Computed values

| Crystal | Symmetry | Theory | Remark | Result | experiment |
|---|---|---|---|---|---|
| C₁₂H₁₄I₆N₂ | P1̄, triclinic | r2SCAN+rVV10 | - | first-order pressure coefficient of the electronic gap -70.8 meV/GPa; theoretical band-gap deformation potential dE_g/d ln V 0.77 eV; theoretical change in the smallest direct energy gap per unit volumetric strain 0.52 eV; incompressibility K 10.9 GPa | - |
| Ca₅MgS₆ | C2/m, monoclinic | r²SCAN | - | first-order pressure coefficient of the electronic gap -37.5 meV/GPa; theoretical band-gap deformation potential dE_g/d ln V 2.38 eV; theoretical change in the smallest direct energy gap per unit volumetric strain 1.48 eV; incompressibility K 63.5 GPa | - |
| C₂₀H₃₂Cl₉In₃P₄ | P1, triclinic | r2SCAN+rVV10 | - | first-order pressure coefficient of the electronic gap 31.7 meV/GPa; theoretical band-gap deformation potential dE_g/d ln V -0.32 eV; theoretical change in the smallest direct energy gap per unit volumetric strain -0.31 eV; incompressibility K 10.0 GPa | - |
| MgCo₅MnO₁₂ | P1, triclinic | r2SCAN+U+rVV10 | - | first-order pressure coefficient of the electronic gap -26.1 meV/GPa; theoretical band-gap deformation potential dE_g/d ln V 1.87 eV; fractional change in magnetic moment per fractional change in volume 0.53; incompressibility K 71.8 GPa | - |
| CdBeS2 | Pmc21 | r²SCAN | - | first-order pressure coefficient of the electronic gap 32.3 meV/GPa; theoretical band-gap deformation potential dE_g/d ln V -2.39 eV; theoretical change in the smallest direct energy gap per unit volumetric strain -2.39 eV; incompressibility K 74.0 GPa | - |
| K2NaTlO3 | P21/c | r²SCAN | - | first-order pressure coefficient of the electronic gap 28.8 meV/GPa; theoretical band-gap deformation potential dE_g/d ln V -1.11 eV; theoretical change in the smallest direct energy gap per unit volumetric strain -1.11 eV; incompressibility K 38.5 GPa | - |
| Ba₉Sc₂Si₆O₂₄ | R3̄, rhombohedral | r²SCAN | - | first-order pressure coefficient of the electronic gap 28.4 meV/GPa; theoretical band-gap deformation potential dE_g/d ln V -2.54 eV; theoretical change in the smallest direct energy gap per unit volumetric strain -2.10 eV; incompressibility K 89.5 GPa | - |
| BaCN₂ | R3̄m, rhombohedral | r²SCAN | - | first-order pressure coefficient of the electronic gap 37.4 meV/GPa; theoretical band-gap deformation potential dE_g/d ln V -1.89 eV; theoretical change in the smallest direct energy gap per unit volumetric strain -3.46 eV; incompressibility K 50.5 GPa | BaCN2 (tetragonal, I4/mcm): bulk modulus 69 GPa (powder, 300 K, high-pressure synchrotron X-ray diffraction in diamond anvil cell) |
| MnSb₄O₁₂ | P1, triclinic | r2SCAN+U | - | first-order pressure coefficient of the electronic gap 30.1 meV/GPa; theoretical band-gap deformation potential dE_g/d ln V -3.71 eV; fractional change in magnetic moment per fractional change in volume 0.36; incompressibility K 123 GPa | - |
| NaSm(SeO₃)(SeO₄) | P2₁/c, monoclinic | r²SCAN | 4f levels left out | first-order pressure coefficient of the electronic gap 63.0 meV/GPa; theoretical band-gap deformation potential dE_g/d ln V -3.05 eV; theoretical change in the smallest direct energy gap per unit volumetric strain -3.05 eV; incompressibility K 48.4 GPa | - |
| defect zincblende Si₃P₄ | - | r²SCAN | - | first-order pressure coefficient of the electronic gap -37.9 meV/GPa; theoretical band-gap deformation potential dE_g/d ln V 2.98 eV; theoretical change in the smallest direct energy gap per unit volumetric strain 2.48 eV; incompressibility K 78.5 GPa | - |
| Pb2HgO2Cl2 | C2/m | r2SCAN+rVV10 | - | first-order pressure coefficient of the electronic gap -122 meV/GPa; theoretical band-gap deformation potential dE_g/d ln V 4.81 eV; theoretical change in the smallest direct energy gap per unit volumetric strain 4.76 eV; incompressibility K 39.3 GPa | - |
| SrSnWO₆ | P3̄1c, trigonal | r²SCAN | - | first-order pressure coefficient of the electronic gap 10.9 meV/GPa; theoretical band-gap deformation potential dE_g/d ln V -0.92 eV; theoretical change in the smallest direct energy gap per unit volumetric strain -1.22 eV; incompressibility K 84.1 GPa | - |
| ZnIrSbO6 | P42nm | r²SCAN | - | first-order pressure coefficient of the electronic gap -5.9 meV/GPa; theoretical band-gap deformation potential dE_g/d ln V 1.23 eV; theoretical change in the smallest direct energy gap per unit volumetric strain 1.14 eV; fractional change in magnetic moment per fractional change in volume 0.21; incompressibility K 208 GPa | - |
| RbSmSe₂ | R3̄m, rhombohedral | r2SCAN+rVV10 | 4f levels left out | first-order pressure coefficient of the electronic gap -53.3 meV/GPa; theoretical band-gap deformation potential dE_g/d ln V 2.13 eV; theoretical change in the smallest direct energy gap per unit volumetric strain 2.24 eV; incompressibility K 40.0 GPa | - |
| Zn2CrTa2O8 | C2/c | r2SCAN+U | - | first-order pressure coefficient of the electronic gap -42.8 meV/GPa; theoretical band-gap deformation potential dE_g/d ln V 5.84 eV; theoretical change in the smallest direct energy gap per unit volumetric strain 5.83 eV; fractional change in magnetic moment per fractional change in volume 0.21; incompressibility K 136 GPa | - |